First-principles data

Formula & Symmetry & Case & Functional & Remark & Result & experiment \\
\hline
Hf3S4Se2 & - & sheet, +1.5% biaxial strain in its plane & PBE & - & electron affinity 4.95 eV & - \\
Ga$_2$Ge$_2$Te$_5$ & P$\bar{3}$m1, No. 164 & - & LDA & - & density of states within about 0.2 eV of the Fermi level 0.374 states/eV per atom & - \\
NbS$_2$TaTe$_2$ & P$\bar{6}$m2, No. 187 & +1.5% biaxial strain in the (0001) plane & PBE+D3(BJ) & - & lattice constant a 3.497 Å; lattice constant c 12.16 Å; density 7.650 g/cm³; mean distance to the nearest neighbour 2.640 Å; shortest distance from Te to its first shell of neighbours 2.774 Å; longest distance from Te to its first shell of neighbours 2.774 Å & - \\
Sc2YAlN4 & Cm & - & PET-OMat-S (machine-learned potential) & - & volume 11.7 Å³/atom & - \\
bismuth arsenide Bi$_5$As$_3$ & R3m, No. 160 & - & PBE & - & density 8.302 g/cm³; mean distance to the nearest neighbour 2.874 Å; lattice constant a 8.636 Å; lattice constant c 11.79 Å; mean distance from the Bi site to its first shell of neighbours 3.162 Å & - \\
AsGaIn$_4$P$_4$ & Cm, No. 8 & -2% biaxial strain in the (001) plane & PBEsol & - & calculated smallest direct gap 0.407 eV & - \\
α-titanium & P6$_3$/mmc, No. 194 & - & spline MEAM (force field) & - & energy relative to the bcc structure -111.1 meV/atom & - \\
CHfN$_3$Ti$_3$ & R3m, No. 160 & +1% biaxial strain in the (0001) plane & PET-OMat-S (machine-learned potential) & - & energy relative to the unstrained cell 3.219 meV/atom; mean in-plane stress, positive in tension 4.945 GPa & - \\
CoNi2Si6 & Immm & +3% biaxial strain in the (001) plane & LDA & - & density of states within about 0.2 eV of the Fermi level 0.166 states/eV per atom; energy relative to the unstrained cell 22.62 meV/atom; mean in-plane stress, positive in tension 9.008 GPa & - \\
In2Ga2N3As & Pmm2 & +1.5% biaxial strain in the (100) plane & LDA & - & calculated band gap 0.00 eV & - \\
HgNi2As2O8 & Fddd & - & PBE+U & - & formation energy -1.34 eV/atom & - \\
ordered Cd$_{0.5}$Hg$_{0.5}$S & R3m, No. 160 & +0.5% uniaxial strain along [11-20] & PBE & - & lowest optical phonon at the zone centre (negative if imaginary) 31.49 cm⁻¹ & - \\
lead iron niobium oxide Pb$_2$FeNbO$_6$ & Pmm2, No. 25 & - & PBEsol & doubtful: it includes the strain energy of another functional's geometry & formation energy -1.75 eV/atom & - \\
α-Ga4GeO8 & C2/m & - & MACE-MPA-0 (machine-learned potential) & - & volume 11.3 Å³/atom & volume = 10.84 Å³/atom (diffraction) \\
La2AgZnSb4 & P-4m2 & -3% biaxial strain in the (001) plane & PBE & - & calculated band gap 0.00 eV & - \\
CdSSeZn & Pmm2, No. 25 & +2.4% uniaxial strain along [010] & PBEsol & - & electron effective mass 0.10 m_e & - \\